Simulation summary

When undoped Cd2Ta2O7 (Fd-3m) is measured, the band gap is 3.35 eV. At the PBE level, a neutral vacancy on the O sublattice (4-fold site) in pyrochlore cadmium pyrotantalate (44-atom cell) shows a theoretical maximum bandgap in the neighbourhood of the Fermi energy of 0.933 eV and a theoretical E$_{LUMO}$ − E$_{HOMO}$ of 0.933 eV.
According to HSEsol, Se on the I site in CdI2-type magnesium iodide (1 in 18) has a theoretical maximum bandgap in the neighbourhood of the Fermi energy of 3.023 eV, a theoretical E$_{LUMO}$ − E$_{HOMO}$ of 1.386 eV, a total magnetization of the cell of 1 μ_B and a max. atomic spin moment m$_{s}$ of 0.460 μ_B.
At the r²SCAN level, trigonal ZnCd$_{2}$Se$_{2}$Te (P3m1, trigonal) shows a theoretical maximum bandgap in the neighbourhood of the Fermi energy of 1.023 eV and a theoretical E$_{LUMO}$ − E$_{HOMO}$ of 1.023 eV.
At the MS2 level, Si on the Al site in CuPt-ordered GaAlAs$_{2}$ (R3m, rhombohedral) (1 in 7) shows a theoretical maximum bandgap in the neighbourhood of the Fermi energy of 1.330 eV and a theoretical E$_{LUMO}$ − E$_{HOMO}$ of 0.000 eV.
According to PBE, C on the N site (site 3 of 8) in monoclinic Si$_{5}$GeN$_{8}$ (Pm, monoclinic) (1 in 16) has a theoretical maximum bandgap in the neighbourhood of the Fermi energy of 2.594 eV.
According to PBE, trigonal WMoSe$_{3}$Te (P3m1, trigonal) has a theoretical maximum bandgap in the neighbourhood of the Fermi energy of 0.685 eV and a theoretical E$_{LUMO}$ − E$_{HOMO}$ of 0.685 eV.
At the PBE0@PBE level, a neutral vacancy on the O sublattice (next to 1 H) in monoclinic KH$_{2}$PO$_{3}$S (Cm, monoclinic) (32-atom cell) shows a theoretical maximum bandgap in the neighbourhood of the Fermi energy of 6.736 eV and a theoretical E$_{LUMO}$ − E$_{HOMO}$ of 6.736 eV.
According to PBEsol, Ge on the Ga site in rhombohedral ScGaAl$_{2}$O$_{6}$ (R3, rhombohedral) (1 in 4) has a theoretical maximum bandgap in the neighbourhood of the Fermi energy of 2.891 eV and a theoretical E$_{LUMO}$ − E$_{HOMO}$ of 0.148 eV.
According to HSE06@PBE, GeSiO4 (C2221) has a theoretical maximum bandgap in the neighbourhood of the Fermi energy of 6.398 eV and a theoretical E$_{LUMO}$ − E$_{HOMO}$ of 6.398 eV.
In experiments on undoped CsCl (CsCl type, Pm-3m), the band gap is 8.3 eV (mostly low-temperature values). At the r²SCAN level, Te substituting for Cl in rock-salt CsCl (Fm-3m) (1 in 16) shows a theoretical maximum bandgap in the neighbourhood of the Fermi energy of 3.611 eV and a theoretical E$_{LUMO}$ − E$_{HOMO}$ of 0.000 eV.
At the PBE level, Ru on the Nb site (site 2 of 2) in rhombohedral NaLiNb$_{2}$O$_{6}$ (R3, rhombohedral) (1 in 8) shows a theoretical maximum bandgap in the neighbourhood of the Fermi energy of 1.004 eV and a theoretical E$_{LUMO}$ − E$_{HOMO}$ of 0.809 eV.
According to PBE, a neutral Ga-on-P antisite in AlGa3AsP3 (R3m) (32-atom cell) (remark: doubtful: the moment doesn't fit the electron count, so bands are partly filled on this k-mesh) has a theoretical maximum bandgap in the neighbourhood of the Fermi energy of 0.396 eV and a theoretical E$_{LUMO}$ − E$_{HOMO}$ of 0.000 eV.
At the HSE06 level, a two-dimensional structure of LiO$_{4}$Br shows a theoretical maximum bandgap in the neighbourhood of the Fermi energy of 5.502 eV and a theoretical E$_{LUMO}$ − E$_{HOMO}$ of 5.502 eV.
In experiments on undoped SiC (15R, R3m), the band gap is 3.05 eV (indirect, exciton gap). According to r²SCAN, B on the C site (site 1 of 5) in 15R-silicon carbide (R3m, rhombohedral) (1 in 20) has a theoretical maximum bandgap in the neighbourhood of the Fermi energy of 1.734 eV and a theoretical E$_{LUMO}$ − E$_{HOMO}$ of 0.000 eV.
Experimentally, SnSSe (alloy, P-3m1) has a band gap of 1.59 eV (nanostructure, diffuse reflectance). According to HSE06, SnSSe (Cm) (remark: doubtful) has a theoretical maximum bandgap in the neighbourhood of the Fermi energy of 1.654 eV and a theoretical E$_{LUMO}$ − E$_{HOMO}$ of 1.654 eV.
At the PBE0@PBE level, monoclinic Ge$_{4}$SSe$_{2}$Te (Pm, monoclinic) shows a theoretical maximum bandgap in the neighbourhood of the Fermi energy of 1.553 eV and a theoretical E$_{LUMO}$ − E$_{HOMO}$ of 1.553 eV.
According to HSE06@PBE, B on the Ga site (site 1 of 2) in monoclinic GaAlN$_{2}$ (Cm, monoclinic) (1 in 8) has a theoretical maximum bandgap in the neighbourhood of the Fermi energy of 4.219 eV and a theoretical E$_{LUMO}$ − E$_{HOMO}$ of 4.219 eV.
In experiments on undoped InN (zincblende, F-43m), the band gap is 0.61 eV (direct). According to r²SCAN+D4, a neutral N vacancy in InN (F-43m) (32-atom cell) has a theoretical maximum bandgap in the neighbourhood of the Fermi energy of 1.240 eV and a theoretical E$_{LUMO}$ − E$_{HOMO}$ of 0.000 eV.
At the revPBE level, a neutral vacancy on the Sc sublattice (site 1 of 3) in orthorhombic Sc$_{6}$InAlN$_{8}$ (Pmmm, orthorhombic) (32-atom cell) (remark: doubtful: the moment doesn't fit the electron count, so bands are partly filled on this k-mesh) shows a theoretical maximum bandgap in the neighbourhood of the Fermi energy of 0.469 eV and a theoretical E$_{LUMO}$ − E$_{HOMO}$ of 0.000 eV.
As measured, undoped SiO2 (phase not stated) has a band gap of 8.8 eV. According to HSE06, Ga on the Si site (site 2 of 3) in monoclinic silica (C2, monoclinic) (1 in 8) has a theoretical maximum bandgap in the neighbourhood of the Fermi energy of 6.225 eV, a theoretical E$_{LUMO}$ − E$_{HOMO}$ of 0.457 eV, a total magnetization of the cell of 1 μ_B and a max. atomic spin moment m$_{s}$ of 0.331 μ_B.
At the HSE06@PBE level, an antimony dopant on a sulfur site in NbSeSBr2 (C2/m, No. 12) (1 out of 6) (remark: doubtful) shows a theoretical maximum bandgap in the neighbourhood of the Fermi energy of 0.942 eV.
As measured, PtS (P42/mmc) has an optical gap of 0.8 eV (298 K). At the LDA (VWN) level, tetragonal platinum(II) sulfide shows a theoretical maximum bandgap in the neighbourhood of the Fermi energy of 0.383 eV and a theoretical E$_{LUMO}$ − E$_{HOMO}$ of 0.383 eV.
According to PBEsol, a neutral vacancy on the Zn sublattice in trigonal KZnLaH$_{6}$ (P3m1, trigonal) (54-atom cell) has a theoretical maximum bandgap in the neighbourhood of the Fermi energy of 1.537 eV and a theoretical E$_{LUMO}$ − E$_{HOMO}$ of 0.000 eV.
According to r²SCAN, monoclinic Ge$_{3}$Si (Cm, monoclinic) has a theoretical maximum bandgap in the neighbourhood of the Fermi energy of 0.356 eV and a theoretical E$_{LUMO}$ − E$_{HOMO}$ of 0.356 eV.
At the r²SCAN level, Li on the Na site in tetragonal sodium lanthanum titanate (I$\bar{4}$2m, tetragonal) (1 in 4) shows a theoretical maximum bandgap in the neighbourhood of the Fermi energy of 2.504 eV and a theoretical E$_{LUMO}$ − E$_{HOMO}$ of 2.504 eV.
At the HSE06 level, a neutral vacancy on the H sublattice in hexagonal HCdOCl (P6$_{3}$mc, hexagonal) (32-atom cell) (remark: doubtful) shows a theoretical maximum bandgap in the neighbourhood of the Fermi energy of 2.464 eV.
When Gd2O3 (Ia-3) is measured, the band gap is 5.3 eV (approximate). According to HSE06, hexagonal Gd2O3 (P-3m1) has a theoretical maximum bandgap in the neighbourhood of the Fermi energy of 5.613 eV, a theoretical E$_{LUMO}$ − E$_{HOMO}$ of 5.613 eV and a max. atomic spin moment m$_{s}$ of 6.842 μ_B.
According to r²SCAN, Li on the Sn site (site 1 of 4) in monoclinic Sn$_{4}$GeSeTe$_{4}$ (Cm, monoclinic) (8.33% Li) has a theoretical maximum bandgap in the neighbourhood of the Fermi energy of 0.249 eV and a theoretical E$_{LUMO}$ − E$_{HOMO}$ of 0.000 eV.
According to PBEsol, a neutral vacancy on the Al sublattice (site 1 of 3) in rhombohedral ScAl$_{3}$O$_{6}$ (R3, rhombohedral) (40-atom cell) has a theoretical maximum bandgap in the neighbourhood of the Fermi energy of 4.799 eV and a theoretical E$_{LUMO}$ − E$_{HOMO}$ of 0.000 eV.
In the lab, Al2O3 (α, R-3c) shows a band gap of 8.7 eV (single crystal). According to HSE06@PBE, rhombohedral alumina (R$\bar{3}$, rhombohedral) has a theoretical maximum bandgap in the neighbourhood of the Fermi energy of 8.006 eV and a theoretical E$_{LUMO}$ − E$_{HOMO}$ of 8.006 eV.
According to PBE0, monoclinic SnMgO$_{2}$ (P2$_{1}$/m, monoclinic) has a theoretical maximum bandgap in the neighbourhood of the Fermi energy of 3.271 eV and a theoretical E$_{LUMO}$ − E$_{HOMO}$ of 3.271 eV.
According to PBE+D3(BJ), Si on the Bi site in a sheet of bismuth telluroiodide (under +0.75% of biaxial strain in its plane, 8.33% Si) (remark: doubtful) has a theoretical maximum bandgap in the neighbourhood of the Fermi energy of 0.481 eV.